At the GW (G₀W₀@PBE) level, ordered Zr0.5Ti0.5O2 [I-4m2] shows a computed direct gap E_g,dir of 4.162 eV. Experiment gives Zr0.5Ti0.5O2 (alloy, Pbcn) a band gap of 3.65 eV (diffuse reflectance at room temperature). At the HSE06@PBE level, beta-NaS [P63/mmc] (+3% biaxial strain in the (0001) plane, other dimensions held) shows a computed direct gap E_g,dir of 2.371 eV. At the HSE06@PBE level, HfSi2N4 [I-42d] shows a computed direct gap E_g,dir of 4.571 eV. According to DFT-PBE, luzonite-type InGa3P4 [P-43m] has a computed direct gap E_g,dir of 1.041 eV.